- wurtzite BP (P6₃mc, #186), Ni_B center, 1 in 36: HSE (remark: doubtful) calculated max. energy gap near EF 0.507 eV, net μ_spin per cell 0.500 μ_B, maximum spin magnetic moment on a single atom 0.168 μ_B [expt.: undoped BP (F-43m): band gap = 2.0 eV (298 K)]
- Rb₂ZrCl₄Br₂ (C2/m, #12), Y_Zr center, 1 in 4: B1WC calculated max. energy gap near EF 3.699 eV, maximum spin magnetic moment on a single atom 0.127 μ_B [expt.: undoped Rb2ZrCl4Br2 (alloy, Fm-3m): optical gap = 3.78 eV (optical band gap)]
- Ge₂Si (P1, #1): r²SCANh calculated max. energy gap near EF 0.880 eV, calculated energy of the lowest unoccupied state relative to the highest occupied state 0.880 eV
- In₃Ga₂P₂As₃ (Cm, #8), In_Ga⁰ center (next to 3 As and 1 P), 30-atom cell: HSE calculated max. energy gap near EF 0.998 eV, calculated energy of the lowest unoccupied state relative to the highest occupied state 0.998 eV
- Ag2In2Se3Te (C2), Br substituting for Te, 1 in 4: HSE calculated max. energy gap near EF 0.775 eV, calculated energy of the lowest unoccupied state relative to the highest occupied state 0.000 eV
- stannite Cu₂FeSnS₄, Mn_Cu center, 1 in 8: HSE (remark: not the ground state; doubtful: the moment doesn't fit the electron count, so bands are partly filled on this k-mesh) calculated max. energy gap near EF 0.996 eV, calculated energy of the lowest unoccupied state relative to the highest occupied state 0.000 eV, net μ_spin per cell 20.75 μ_B, maximum spin magnetic moment on a single atom 4.459 μ_B [expt.: undoped Cu2FeSnS4 (I-42m): band gap = 1.5 eV]
- Ca₂Zn₂As₃ (P1̄, #2), V_Ca⁰ center (10-fold site), 28-atom cell: HSE calculated max. energy gap near EF 0.616 eV, calculated energy of the lowest unoccupied state relative to the highest occupied state 0.000 eV
- Ca4Bi6O13 (Pm): GW (G0W0@r²SCAN) calculated max. energy gap near EF 3.033 eV, calculated energy of the lowest unoccupied state relative to the highest occupied state 3.033 eV [expt.: Ca4Bi6O13 (Amm2): band gap = 2.82 eV (powder, diffuse reflectance)]
- NaNiSO4F (C2/c): HSE (remark: not the ground state) calculated max. energy gap near EF 5.369 eV, calculated energy of the lowest unoccupied state relative to the highest occupied state 5.369 eV, maximum spin magnetic moment on a single atom 1.786 μ_B
- SnGeSi (I-4m2): HSE calculated max. energy gap near EF 0.835 eV, calculated energy of the lowest unoccupied state relative to the highest occupied state 0.835 eV
- Sc₂ZnSnN₄ (Pm, #6), Cd_Zn center, 1 in 4: DD-r²SCANH calculated max. energy gap near EF 2.152 eV, calculated energy of the lowest unoccupied state relative to the highest occupied state 2.152 eV
- Ba₂YAuO₆ (Fm3̄m, #225), Se_O center, 1 in 24: HSE calculated max. energy gap near EF 2.095 eV, calculated energy of the lowest unoccupied state relative to the highest occupied state 2.095 eV